HfGeO4 (Cmmm), -2.4% biaxial strain in the (100) plane by HSE06 hybrid DFT → atomic volume 10.5 A^3/atom; vs expt.: unstrained HfGeO4 (I41/a): volume = 10.34 Å³/atom (diffraction)
delta-molybdenum mononitride (P6₃mc), at 10 GPa by r2SCAN meta-GGA → atomic volume 9.8 A^3/atom; vs expt.: MoN (P63mc) at ambient pressure: volume = 10.01 Å³/atom (diffraction)
In₆Sn₃Te₁₁Se (Cm) by r2SCAN+rVV10 → atomic volume 31.1 A^3/atom
ScGaO3 (R-3c) by r2SCAN meta-GGA → atomic volume 10.3 A^3/atom
SnTe (tin(II) telluride) (P6₃/mmc) by MS-B86bl → atomic volume 32.4 A^3/atom; vs expt.: SnTe (Fm-3m): volume = 31.45 Å³/atom (diffraction)
CO₂ (carbon dioxide) (P4₂/mnm), at 4 GPa by HSE06+D3 → atomic volume 11.8 A^3/atom; vs expt.: CO2 (Pa-3) at ambient pressure: volume = 14.82 Å³/atom (150 K, diffraction)
ThCs₂Cl₆ (Fm-3m) by PBEsol0 → atomic volume 34.0 A^3/atom; vs expt.: ThCs2Cl6 (P-3m1): volume = 33.68 Å³/atom (diffraction)
Bi₂CaO₄ (Fd-3m) by AM05 → atomic volume 17.4 A^3/atom
Ni₉Fe₂Cr (P4/mmm) by DFT (PBEsol) → atomic volume 10.6 A^3/atom
SnAg₂BeTe₃S (P1) by rSCAN → atomic volume 27.8 A^3/atom
NiSiP₂ (P-4m2), P-4m2 order by r2SCAN meta-GGA → atomic volume 16.6 A^3/atom
HfZnF₆ (P-31c) by OFR2 → atomic volume 13.3 A^3/atom
In₄NAs₃ (P3m1), +1% uniaxial strain along [0001] by SevenNet-l3i5 (machine-learned potential) → atomic volume 25.9 A^3/atom
In₃Ni₄Y₂ (P-3m1) by DFT (PBEsol) → atomic volume 17.2 A^3/atom
AlAgRu₃Mo₃ (Pmm2) by HSE06 hybrid DFT → atomic volume 14.7 A^3/atom
InZnKCl₆ (P312) by optPBE-vdW → atomic volume 27.9 A^3/atom
ZrHfSr₂P₄ (Imma) by DFT (PBEsol) → atomic volume 21.8 A^3/atom
C40 tantalum disilicide by DFT (PBEsol) → atomic volume 14.4 A^3/atom; vs expt.: volume = 14.47 Å³/atom (diffraction)
C₁₄H₄S₁₂ (P-1), at 4 GPa by r2SCAN+D3(BJ)-ATM → atomic volume 12.9 A^3/atom; vs expt.: C14H4S12 (P-1) at ambient pressure: volume = 15.67 Å³/atom (292 K, diffraction)
Cu₄AsN₇ (R3) by r2SCAN meta-GGA → atomic volume 11.2 A^3/atom
PbCd2Se3 (P3m1) by r2SCAN meta-GGA → atomic volume 32.1 A^3/atom
NbBiCa₂O₆ (C2/m) by DFT (PBEsol) → atomic volume 13.8 A^3/atom
PbSiGe₆ (I-4), -1.5% biaxial strain in the (110) plane by GFN1-xTB (tight binding) → atomic volume 25.3 A^3/atom
VCl3 (C2/m) by DFT-LDA → atomic volume 20.2 A^3/atom; vs expt.: VCl3 (R-3): volume = 22.62 Å³/atom (diffraction)
Zr₃S₂Se₂Te₂ (P-3m1), P-3m1 order with 17% unlike pairs by rev-vdW-DF2 → atomic volume 25.8 A^3/atom
Pd5Cu (P-62m) by DFT (PBEsol) → atomic volume 14.2 A^3/atom
AgAu₆Nb (C2/m) by r2SCAN meta-GGA → atomic volume 17.5 A^3/atom
FeLa₂LiO₆ (R-3), -0.75% uniaxial strain along [0001] by LDA+U (remark: not the ground state) → atomic volume 10.6 A^3/atom
SnGaFe₆ (P4/mmm) by DFT (PBEsol) → atomic volume 12.2 A^3/atom
Ni₉Mn₂Hf (P4/mmm), +1.5% uniaxial strain along [100] by r2SCAN meta-GGA → atomic volume 11.7 A^3/atom
TaSe₅ (Cmcm), -0.5% biaxial strain in the (100) plane by rVV10 → atomic volume 25.5 A^3/atom
TlLaSeTe (P-6m2) by HSE06 hybrid DFT → atomic volume 35.2 A^3/atom